Simulation summary

CdZnC₄N₄S₄ (space group I4̄), +2.4% biaxial strain in the (001) plane, other dimensions held / PBEsol / mean distance to the closest neighbouring atom 1.460 Å / shortest C–neighbor distance in the first coordination shell 1.175 Å / maximum distance from C to its first-shell neighbors 1.175 Å
FeSbAs (space group Pmn2₁) / PBE / lowest optical phonon frequency at Γ (imaginary shown as negative) 90.80 cm⁻¹
Ru2Rh3CoAl6 (space group Pmmm), -3% uniaxial strain along [001] / PBE / density of states N(E) averaged over approximately E_F ± 0.4 eV 0.333 states/eV per atom / total energy per atom referenced to zero strain 11.15 meV atom⁻¹ / uniaxial stress (tension positive) -8.956 GPa
wurtzite GaN, +3% biaxial strain in the (0001) plane / PBEsol (remark: without LO-TO splitting) / highest optical phonon frequency at Γ 655 cm⁻¹ [experimental value: unstrained GaN (P63mc): highest zone-centre phonon = 692 cm⁻¹ (300 K, inelastic x-ray scattering)]
dhcp Cu, +1.5% uniaxial strain along [11-20] / PET-OMat-S (machine-learned potential) (remark: without LO-TO splitting) / highest optical phonon frequency at Γ 246 cm⁻¹
Eu₅B₄P₆ (space group P4/mbm) / PBE+U / highest spin moment of any atom 6.740 μ_B
SrMnNO₂ (space group P4/mmm) / AM05 / enthalpy of formation -1.6 eV atom⁻¹
ilmenite-type LiNbO3 (space group R-3) / SevenNet-l3i5 (machine-learned potential) / volume 12 Å³/atom [experimental value: volume = 11.26 Å³/atom (diffraction)]
CdZn₂O₃ (space group P3m1) / MACE-MPA-0 (machine-learned potential) / volume 14 Å³/atom
Li₃Ru₃PdO₈ (space group R3̄m) / PET-OMat-S (machine-learned potential) (remark: without LO-TO splitting) / highest optical phonon frequency at Γ 515 cm⁻¹
GeSi₇ (space group R3m) / PBEsol / calculated band gap E_g 0.4 eV
TiSn₃S₇Se, two-dimensional structure / HSE03 / conduction band minimum below the vacuum level 5.9 eV
Sr₂AlNbO₆ (space group P4/mmm), -2% biaxial strain in the (100) plane / PBEsol (remark: doubtful) / electron band mass 0.39 mₑ
ScInGaN₃ (space group C2/m) / PBE / enthalpy of formation -0.4 eV atom⁻¹
TiTaSi₄ (space group F222), -0.8% uniaxial strain along [100] / PBE / volume 14 Å³/atom
TeO₂, two-dimensional structure / PBEsol+SOC / calculated smallest direct gap 2.428 eV
TaWCN (space group Pmm2), +3% uniaxial strain along [001] / PBE / volume 11 Å³/atom
Sc2CaHfO6 (space group R-3), at 3 GPa / PBEsol / a-axis lattice constant 5.496 Å / unit-cell parameter c 14.75 Å / crystallographic density D_x 5.223 g/cm³ / mean distance to the closest neighbouring atom 2.051 Å / average distance from the Ca site to its 6 nearest neighbors 2.306 Å
HfTiC₂ (space group Cm) / r²SCAN / volume 11 Å³/atom
TiGeS₂Se₂, two-dimensional structure / revPBE / electron work function 5.9 eV
Mo8N5 (space group Cmmm) / optB86b-vdW / density of states N(E) averaged over approximately E_F ± 0.4 eV 0.490 states/eV per atom
Mo₂Si₅C₇ (space group R3m), +1% biaxial strain in the (0001) plane / LAK / density of states N(E) averaged over approximately E_F ± 0.4 eV 0.247 states/eV per atom
Ag₅Cu₂Al₅ (space group P3m1), on the lattice of Ag5Cu2In5 / rev-vdW-DF2 (remark: doubtful: a control may not isolate what it is meant to, or may not be quite as described) / mean distance to the closest neighbouring atom 2.724 Å / mean distance between the Al site and its first-shell neighbors 2.987 Å
MnCoB₂ (space group Pmn2₁), +1.6% uniaxial strain along [100] / MS2 / density of states N(E) averaged over approximately E_F ± 0.2 eV 0.433 states/eV per atom / spin polarization near E_F -44.84 % / highest spin moment of any atom 1.898 μ_B
GeSiO4 (space group C2), +2.4% biaxial strain in the (001) plane / PBE0@PBE / calculated band gap E_g 7.0 eV
RhCo (space group R-3m), +2% uniaxial strain along [1-100] / TPSS / density of states N(E) averaged over approximately E_F ± 0.2 eV 1.406 states/eV per atom / ⟨v_F⟩ 3.687 10⁵ m/s / spin polarization near E_F -29.72 % / highest spin moment of any atom 1.844 μ_B
VMn3O8 (space group Pmmm), +1.5% biaxial strain in the (010) plane, other dimensions held / LDA / magnetic moment per atom 0.3 μB/atom
NaLuS₂ (space group R3̄m) / LDA / volume 20 Å³/atom [experimental value: volume = 21.49 Å³/atom (293 K, diffraction)]
LiBH₈O₇ (space group P1̄) / MACE-MPA-0+D3(BJ) (machine-learned potential) (remark: without LO-TO splitting) / highest optical phonon frequency at Γ 3655 cm⁻¹
Al₂PBr (space group R3m), on the lattice of Ga2PBr / PBE+D3(BJ) / calculated band gap E_g 0.8 eV
ZrSeTe, two-dimensional structure, -1% biaxial strain in its plane / PET-OMAD-S (machine-learned potential) / total energy per atom referenced to zero strain 1.458 meV atom⁻¹ / average in-plane stress σ_2D (+ tensile, − compressive) -0.578 N/m
W₄S₃Se₅ (space group P3m1), P3m1 order with 25% unlike pairs / PET-OMAD-S+D3(BJ) (machine-learned potential) / volume 18 Å³/atom